{"formula": "GaSb", "xc": "r²SCAN", "volume per atom [A^3/atom]": 28.8}
{"formula": "In3Al2P5", "sg": "R3m", "xc": "PBEsol", "volume per atom [A^3/atom]": 23.3}
{"formula": "Sr2Lu2Cu2Se3S3", "sg": "Cm", "case": "+1.5% uniaxial strain along [010]", "xc": "r²SCAN", "volume per atom [A^3/atom]": 22.6}
{"formula": "LuRuIn5", "sg": "P4/mmm", "xc": "PET-MAD-S 1.6 (machine-learned potential)", "volume per atom [A^3/atom]": 22.3}
{"formula": "Cd3Hg3S4Te2", "sg": "P3m1", "xc": "OFR2", "volume per atom [A^3/atom]": 28.2}
{"formula": "ZrWSi", "sg": "Pnma", "xc": "r²SCAN", "volume per atom [A^3/atom]": 16.8}
{"formula": "Cs2NaInH6", "sg": "Fm-3m", "case": "at 1.5 GPa", "xc": "PBEsol", "volume per atom [A^3/atom]": 15.8}
{"formula": "α-As2Te3", "case": "-3% uniaxial strain along [001]", "xc": "HSE06+D3(BJ)", "volume per atom [A^3/atom]": 26.1, "experimental value": "unstrained As2Te3 (C2/m): volume = 28.47 Å³/atom (diffraction)"}
{"formula": "InAl2N3", "sg": "P3m1", "case": "-1.5% uniaxial strain along [0001]", "xc": "r²SCAN", "volume per atom [A^3/atom]": 12.0}
{"formula": "D019 WCo3", "case": "-3% biaxial strain in the (0001) plane", "xc": "r²SCAN", "volume per atom [A^3/atom]": 10.9, "experimental value": "unstrained WCo3 (P63/mmc): volume = 11.69 Å³/atom (diffraction)"}
{"formula": "Cu2PS4", "sg": "I-42m", "case": "-1.2% biaxial strain in the (001) plane", "xc": "HSE06", "remark": "doubtful: it relaxed to a cell whose proportions differ from the given one's by over 8%", "volume per atom [A^3/atom]": 19.8}
{"formula": "ScN", "sg": "P-6m2", "xc": "MS-B86bl", "volume per atom [A^3/atom]": 12.0, "experimental value": "ScN (Fm-3m): volume = 11.39 Å³/atom (diffraction)"}
{"formula": "MgZnO2", "sg": "R3m", "case": "+1.2% biaxial strain in the (10-10) plane", "xc": "MACE-MPA-0+D3(BJ) (machine-learned potential)", "volume per atom [A^3/atom]": 12.1}
{"formula": "Pb2Cd2S3Te", "sg": "Pm", "case": "+4.5% uniaxial strain along [010]", "xc": "PBEsol", "volume per atom [A^3/atom]": 29.7}
{"formula": "Mo3Co3Al2", "sg": "R32", "case": "at 12 GPa", "xc": "r2SCAN+rVV10", "volume per atom [A^3/atom]": 12.5}
{"formula": "3R-WS2", "sg": "R3m", "case": "-1.2% uniaxial strain along [1-100]", "xc": "r2SCAN+D3(BJ)", "volume per atom [A^3/atom]": 17.8, "experimental value": "unstrained WS2 (R3m): volume = 17.74 Å³/atom (diffraction)"}
{"formula": "ZrPtZn2", "sg": "F-43m", "xc": "PBEsol", "volume per atom [A^3/atom]": 15.8}
{"formula": "Ir2ZnSi", "sg": "P4/mmm", "xc": "HSE06", "volume per atom [A^3/atom]": 13.3}
{"formula": "K2AsF5", "sg": "I4mm", "xc": "LDA", "volume per atom [A^3/atom]": 15.3}
{"formula": "CdHOBr", "sg": "P63mc", "case": "+3% biaxial strain in the (0001) plane", "xc": "vdW-DF2", "volume per atom [A^3/atom]": 18.6}
{"formula": "HfPtS2", "sg": "R-3m", "xc": "r2SCAN+SOC", "volume per atom [A^3/atom]": 20.1}
{"formula": "Mg5ZnS2Te4", "sg": "P3m1", "xc": "AM05", "volume per atom [A^3/atom]": 29.2}
{"formula": "perovskite KZnF3", "sg": "Pm-3m", "case": "at 10 GPa", "xc": "optB88-vdW", "volume per atom [A^3/atom]": 12.4, "experimental value": "KZnF3 (Pm-3m) at ambient pressure: volume = 13.29 Å³/atom (diffraction)"}
{"formula": "Mo4N3", "sg": "R-3m", "xc": "PBEsol", "volume per atom [A^3/atom]": 10.7}
{"formula": "YTiGe", "sg": "P4/nmm", "xc": "HSE06", "volume per atom [A^3/atom]": 20.9, "experimental value": "volume = 20.85 Å³/atom (diffraction)"}
{"formula": "BaAg2SiTe3Se", "sg": "Cm", "xc": "vdW-DF2", "volume per atom [A^3/atom]": 34.3}
{"formula": "Rb2Sb2STe2Se", "sg": "P1", "xc": "r²SCAN", "volume per atom [A^3/atom]": 39.7}
{"formula": "Mg3ZnO4", "sg": "R-3m", "case": "-1% uniaxial strain along [0001]", "xc": "rigid-ion Morse (force field)", "volume per atom [A^3/atom]": 9.4}
{"formula": "Ga4N3P", "sg": "Cm", "xc": "r²SCAN", "volume per atom [A^3/atom]": 13.4}
{"formula": "NiPdAg2O4", "sg": "P2/m", "xc": "PET-MAD-S 1.6 (machine-learned potential)", "volume per atom [A^3/atom]": 12.5}
{"formula": "RuRhPt4Al6", "sg": "I4/mmm", "xc": "LDA", "volume per atom [A^3/atom]": 13.7}
{"formula": "MgB2F8", "sg": "C2/m", "xc": "PBEsol+D3(BJ)", "volume per atom [A^3/atom]": 11.0}